rVV10 predicts that Pt2Si2S5O (space group Cm) has a bulk modulus B_0 of 32 GPa.

HISS+SOC gives NaBiHf2O6 (space group Imm2) (-1% uniaxial strain along [001]) (remark: without LO-TO splitting) an ω_max(Γ) of 830 1/cm.

DFT-HSE06 predicts that rutile GeO2 (space group P42/mnm) (+1.8% shear strain between [001] and [100]) has a calculated smallest direct gap of 3.819 eV, an E_strained − E_unstrained of 1.483 meV per atom and a shearing stress (τ) of 2.847 GPa. When unstrained GeO2 (rutile, P42/mnm) is measured, the band gap is 4.68 eV.

SCAN0 predicts that Li2NaAuO (space group P4/mmm) (remark: doubtful: the k-points may have missed a band edge, or a crossing of bands) has a calculated band gap of 2.93 eV.

DFT-r2SCAN predicts that ordered Hg0.8Zn0.2S0.6Se0.4 (space group R3m) (remark: without LO-TO splitting) has an ω_max(Γ) of 311 1/cm.

DFT-HSE06 predicts that AuAgIn3Sn (space group Pmm2) (at 3 GPa) (remark: without LO-TO splitting) has an ω_max(Γ) of 161 1/cm.

DFT-PBEsol gives ordered Cd0.25Mg0.75Te (space group Pmm2) a formation energy of -0.71 eV atom⁻¹.

rev-vdW-DF2 gives Sr2Pd3Ge (space group R-3m) a density of states within about 0.2 eV of the Fermi energy of 0.452 states/eV per atom.

PET-MAD-S 1.6 (machine-learned potential) gives ordered In0.75Al0.25Sb (space group R3m) a lowest ω_opt(Γ) (< 0 if imaginary) of 30.49 1/cm.

DSH gives ordered Cd0.125Zn0.875S0.625Se0.375 (space group P3m1) (on the lattice of MgZn7S5Se3) a calculated band gap of 2.38 eV.

DFT-r2SCAN predicts that SrMgAgAl2 (space group Imm2) (on the lattice of SrMgInAl2) has a ρ(300 K) of 16.9 μΩ cm.

DFT-PBEsol predicts that K2OsO2Br2Cl2 (space group Fmmm) (remark: doubtful) has an effective mass of electrons of 5.20 m_0.

PBEsol+D3(BJ)-ATM predicts that L10 VPt (+1% uniaxial strain along [001]) has a density of states within about 0.2 eV of the Fermi energy of 0.661 states/eV per atom, an average v_F of 4.810 10⁵ m/s, an E_strained − E_unstrained of 1.481 meV per atom and a uniaxial stress (+ tensile, − compressive) of 4.014 GPa.

DFT-PBEsol gives ordered In0.25Ga0.75N (space group P-4m2) (+1.5% uniaxial strain along [100]) a calculated smallest direct gap of 0.806 eV. Measurements on In0.25Ga0.75N (alloy, wurtzite, P63mc) find a band gap of 2.71 eV (film, spectroscopic ellipsometry).

DFT-r2SCAN gives LaRuSi (space group P4/nmm) a mean atomic volume of 21.6 Å³/atom. Measurements on it find a volume of 20.92 Å³/atom (diffraction).

DFT-PBEsol gives Ti7Cr (space group Cmmm) a lowest ω_opt(Γ) (< 0 if imaginary) of 50.97 1/cm.

PET-OMAD-S (machine-learned potential) gives BeO (space group Pm-3n) (remark: without LO-TO splitting) an ω_max(Γ) of 1013 1/cm. In the lab, BeO (bromellite, P63mc) shows a highest zone-centre phonon of 1097 cm⁻¹ (Raman).

DFT-HSE06 gives Sr2Sc2Si2O (space group I4/mmm) a calculated band gap of 0.00 eV.

r2SCAN+D3(BJ) gives SnPtS2Se2 (space group C2/m) a formation energy of -0.48 eV atom⁻¹.

DFT-r2SCAN gives SnTiSiGeO7 (space group P1) (on the lattice of SnHfSiGeO7) (remark: without LO-TO splitting) an ω_max(Γ) of 897 1/cm.

HISS gives Zr2CuAl2 (space group P4/mbm) a calculated band gap of 0.00 eV.

DFT-PBEsol gives AlSiP (space group R3m) a bulk modulus B_0 of 87 GPa.

MACE-MPA-0 (machine-learned potential) predicts that LaNi2Ga2 (space group I4/mmm) has a lowest ω_opt(Γ) (< 0 if imaginary) of 53.08 1/cm.

rev-vdW-DF2 gives ordered Hf0.5Zr0.5PtGa2 (space group Amm2) (remark: doubtful: it includes the strain energy of another functional's geometry) a formation energy of -0.76 eV atom⁻¹.